Computed values

When the (110) MgRh3In2 surface in P4/mmm (9.0 Å slab) is calculated with DFT-HSE06, the calculated bandgap energy is 0.0 eV.
When the (001) NaCl-type cerium monoxide surface (14.8 Å slab) is calculated with DFT-HSE06, the calculated bandgap energy is 0.0 eV.
We ran r2SCAN+SOC on the (010) surface of Hf2ZrRhAu2Al3 in Amm2 (17.4 Å film) and found that its calculated bandgap energy is 0.0 eV.
When the (100) In2SeS surface in P2/m (9.3 Å slab) is calculated with DFT-PBEsol, the calculated bandgap energy is 0.0 eV.
When the (110) La2OSe2 surface in Cmc2_1 (4.0 Å slab) is calculated with DFT-PBEsol, the calculated bandgap energy is 1.8 eV.
When the (001) YZr5Zn6 surface in Immm (21.2 Å slab) is calculated with HISS, the calculated bandgap energy is 0.0 eV.
When TaNbCo4Ga2 in P4/mmm is calculated with BEEF-vdW, the calculated bandgap energy is 0.0 eV.
When zirconium titanate in Cm is calculated with v2-sregTM, the calculated bandgap energy is 3.1 eV. In the lab, ZrTiO4 (alloy, Pbcn) shows a band gap of 3.65 eV (diffuse reflectance at room temperature).